{"formula": "rhombohedral ZnFe₂TcO₆", "sg": "R3", "xc": "r²SCAN", "formation energy [eV/atom]": -1.64}
{"formula": "rhombohedral Cs₂ThI₃Cl₃", "sg": "R3m", "xc": "r²SCAN", "volume [Å³/atom]": 44.3}
{"formula": "cubic Ir₃Ge₇", "sg": "Im3̄m", "xc": "r²SCAN", "magnetic moment [μB/atom]": 0.00}
{"formula": "orthorhombic CuGe₂N₃", "sg": "Cmc2₁", "xc": "r²SCAN", "volume [Å³/atom]": 11.2}
{"formula": "triclinic NaLi₅(CO₃)₃", "sg": "P1", "case": "compare: mixture", "xc": "PBEsol against the same mixture", "energy in PBEsol above the mixture of its competing phases [meV per atom]": 19}
{"formula": "triclinic CsB₂F₇", "sg": "P1", "xc": "GGA-PBE", "density [g/cm³]": 2.66, "cohesive energy [eV/atom]": 5.08}
{"formula": "hexagonal BaFe₂O₄", "sg": "P6̄2m", "xc": "r²SCAN+U", "magnetic moment [μB/atom]": 0.00}
{"formula": "NaNiO2", "sg": "I-42d", "xc": "r²SCAN+U", "volume [Å³/atom]": 12.7, "experiment": "NaNiO2 (C2/m): volume 9.98 Å³/atom (diffraction)"}
{"formula": "K2NaMoF6", "sg": "Fm-3m", "xc": "r²SCAN+U", "remark": "the magnetic order is undecided", "magnetic moment [μB/atom]": 0.30}
{"formula": "triclinic LiSClO₃", "sg": "P1", "xc": "r²SCAN", "formation energy [eV/atom]": -1.53}
{"formula": "Ac6PtI10", "sg": "P-1", "xc": "r²SCAN+rVV10", "density [g/cm³]": 6.06, "cohesive energy [eV/atom]": 4.16}
{"formula": "orthorhombic Sc₃Au₄Zn₂", "sg": "Amm2", "xc": "r²SCAN", "magnetic moment [μB/atom]": 0.00}
{"formula": "tetragonal SrMn₂P₂", "sg": "I4/mmm", "xc": "r²SCAN+rVV10", "bulk modulus [GPa]": 58}
{"formula": "4M-YSeF", "xc": "r²SCANh", "magnetic moment [μB/atom]": 0.00}
{"formula": "K2Cd2InP3", "sg": "Amm2", "xc": "HSEsol", "volume [Å³/atom]": 31.0}
{"formula": "triclinic Rb₃AsTe₃", "sg": "P1̄", "xc": "r²SCAN+rVV10", "mass that the first step takes up as O2 [%]": 4.5}
{"formula": "Sb2O3", "sg": "Cmc21", "xc": "HSE", "calculated band gap [eV]": 3.91, "experiment": "Sb2O3 (phase not stated): band gap 4.2 eV"}
{"formula": "Ca2Hf3Ta2O13", "sg": "P1", "xc": "r²SCAN", "density [g/cm³]": 8.38, "energy above competing phases [meV/atom]": 90, "cohesive energy [eV/atom]": 7.26}
{"formula": "orthorhombic Ca₃Rh₈B₆", "sg": "Fmmm", "xc": "GGA-PBE", "shear modulus [GPa]": 88.2, "Young's modulus [GPa]": 225}
{"formula": "cubic Cs₂PbMnF₆", "sg": "Fm3̄m", "xc": "r²SCAN+U", "formation energy [eV/atom]": -2.88}
{"formula": "hexagonal PbLuAgF₆", "sg": "P6̄", "xc": "HSE", "calculated least direct gap [eV]": 5.78, "density [g/cm³]": 8.06, "energy above competing phases [meV/atom]": 13}
{"formula": "Sc3Ti3Al2Ge2", "sg": "Pmm2", "xc": "GGA-PBE", "density [g/cm³]": 4.31, "energy above competing phases [meV/atom]": 44, "cohesive energy [eV/atom]": 4.82, "states at Fermi level [per eV per atom]": 0.78}
{"formula": "rhombohedral CsH₃IF₃", "sg": "R3", "xc": "GGA-PBE", "density [g/cm³]": 2.53, "energy above competing phases [meV/atom]": 14, "cohesive energy [eV/atom]": 3.12}
{"formula": "hexagonal Ca₃ReN₃", "sg": "P6₃/m", "xc": "r²SCAN", "largest atomic moment [μB]": 0.39, "magnetisation [T]": 0.19, "size of the spin polarisation at Fermi level [%]": 94, "lead of parallel spins over the best other order [meV per magnetic atom]": 52}
{"formula": "tetragonal Rb₂MnCl₄", "sg": "I4/mmm", "xc": "GGA-PBE", "density [g/cm³]": 2.89, "energy above competing phases [meV/atom]": 7, "cohesive energy [eV/atom]": 3.25, "experiment": "density 2.96 g/cm³ (K2NiF4 type, pycnometry)"}
{"formula": "LiErRh2", "sg": "Fm-3m", "case": "compare: mixture", "xc": "GGA-PBE", "remark": "4f levels left out", "volume in PBE [Å³ per atom]": 16.20, "formation energy in PBE [eV per atom]": -0.523}
{"formula": "orthorhombic Y₃Cu₄Si₄", "sg": "Immm", "xc": "GGA-PBE", "volume [Å³/atom]": 16.9}
{"formula": "trigonal Pd₃Tl₃S₂", "sg": "P3̄m1", "xc": "r²SCAN", "formation energy [eV/atom]": -0.33}
{"formula": "orthorhombic CsAs₂F₇", "sg": "Fmm2", "xc": "r²SCAN", "calculated least direct gap [eV]": 4.82}
{"formula": "monoclinic LiCuP₂O₆", "sg": "C2/c", "xc": "HSE", "volume [Å³/atom]": 12.5}
{"formula": "tetragonal ScCuAuZn", "sg": "P4/nmm", "xc": "r²SCAN", "formation energy [eV/atom]": -0.38}
{"formula": "MnCl2", "sg": "I-42d", "xc": "r²SCAN", "density [g/cm³]": 2.51, "energy above competing phases [meV/atom]": 60, "cohesive energy [eV/atom]": 3.50, "experiment": "MnCl2 (C19, R-3m): density 2.977 g/cm³; MnCl2 (R-3m): cohesive energy 240.4 kcal/mol"}